ZrAg2 (I4/mmm, No. 139)
functional: DFT-HSE06
cell volume per atom: 18.9 Å³/atom

TiTe2 (P63mc, No. 186)
functional: r2SCAN+rVV10
cell volume per atom: 27.8 Å³/atom
experiment: TiTe2 (P-3m1): volume = 26.76 Å³/atom (diffraction)

Si2S3O (C2, No. 5)
functional: HSE12s
cell volume per atom: 20.7 Å³/atom

SnSTe (P3m1, No. 156)
functional: rVV10
cell volume per atom: 28.0 Å³/atom

PtIn2 (Fm-3m), +2.4% biaxial strain in the (111) plane
functional: LAK
cell volume per atom: 23.8 Å³/atom
experiment: unstrained PtIn2 (Fm-3m): volume = 21.37 Å³/atom (diffraction)

V6RuPd (Pm-3, No. 200)
functional: DFT-HSE06
cell volume per atom: 13.3 Å³/atom

Sr2Mg2Pd2SnGe3 (C2, No. 5)
functional: DFT-r2SCAN
cell volume per atom: 21.9 Å³/atom

Cs2TiF4Cl2 (C2/m, No. 12), +1.6% equibiaxial strain in (001)
functional: DFT-PBEsol
cell volume per atom: 26.9 Å³/atom

Hf5Al (Cmmm, No. 65)
functional: HISS
cell volume per atom: 21.5 Å³/atom

Ag4In (I4/m, No. 87)
functional: PET-OMAD-S (machine-learned potential)
cell volume per atom: 17.5 Å³/atom

Sc3Ga4Si2 (P-62m)
functional: r2SCAN+SOC
cell volume per atom: 17.3 Å³/atom

Li3Cl2At (Imm2)
functional: PET-MAD-S 1.6 (machine-learned potential)
cell volume per atom: 24.8 Å³/atom